DFT results

Calculations on Ga3B3As4Sb2 (P3m1) with r2SCAN yield an average volume per atom of 19.8 Å^3/atom.
Calculations on MnAgZnIn (P4mm) (-0.75% uniaxial strain along [110]) with PET-OMat-S (machine-learned potential) (remark: doubtful: it relaxed to a cell whose proportions differ from the given one's by over 8%) yield an average volume per atom of 16.9 Å^3/atom.
With PET-MAD-S 1.6 (machine-learned potential), we obtain for tetragonal Ag3Zr2 (P4/nmm) an average volume per atom of 19.4 Å^3/atom.
With SevenNet-l3i5 (machine-learned potential), we obtain for rhombohedral GaIn6P4As3 (R3m) an average volume per atom of 26.9 Å^3/atom.
With r2SCAN, we obtain for Sr2Zn2GeSn (P-6m2) an average volume per atom of 26.4 Å^3/atom.
With PBEsol, we obtain for β-MoGe2 (+0.8% uniaxial strain along [001]) an average volume per atom of 14.9 Å^3/atom. When unstrained MoGe2 (Pnma) is measured, the volume is 15.65 Å³/atom (diffraction).
Calculations on orthorhombic ordered Al0.8Ga0.2Sb0.8As0.2 (Imm2) with PET-MAD-S 1.6 (machine-learned potential) yield an average volume per atom of 28.0 Å^3/atom.
With PBEsol, we obtain for rhombohedral ordered MgSn0.5Ge0.5O3 (R3) an average volume per atom of 10.5 Å^3/atom.